First-principles data

| crystal | space group | functional | bulk modulus [GPa] | experiment |
|---|---|---|---|---|
| wurtzite AlAs | P63mc | r2SCAN meta-GGA | 76 | AlAs (zincblende, F-43m): bulk modulus 77 GPa |
| ScCo2Sn | Fm-3m | r2SCAN meta-GGA | 126 | - |
| Ba3LaAlSiO8 | No. 7 | r2SCAN meta-GGA | 74 | - |
| BeZr6Cl12 | No. 148 | r2SCAN meta-GGA | 27 | - |
| TiPdSi | No. 62 | r2SCAN meta-GGA | 179 | - |
| PrBiHf2O7 | Cc | r2SCAN meta-GGA | 115 | - |
| Nd2WO6 | P2/c | r2SCAN+U | 150 | - |
| Er3Ni2Sb3O14 | No. 5 | r2SCAN+U | 181 | - |
| MgTiN2 | No. 122 | r2SCAN meta-GGA | 151 | - |
| Te3Se | No. 12 | r2SCAN+rVV10 | 51 | - |
| N2S4O2 | No. 2 | r2SCAN+rVV10 | 12 | - |
| LiCaTiTaO6 | No. 4 | r2SCAN meta-GGA | 146 | - |
| KSe2 | No. 36 | r2SCAN+rVV10 | 15 | - |
| MgSiTe5 | No. 82 | r2SCAN+rVV10 | 23 | - |
| LaMnO3 | Pnma | r2SCAN meta-GGA | 172 | bulk modulus 108 GPa |
| Ta3V2SiC | No. 227 | DFT (PBEsol) | 244 | - |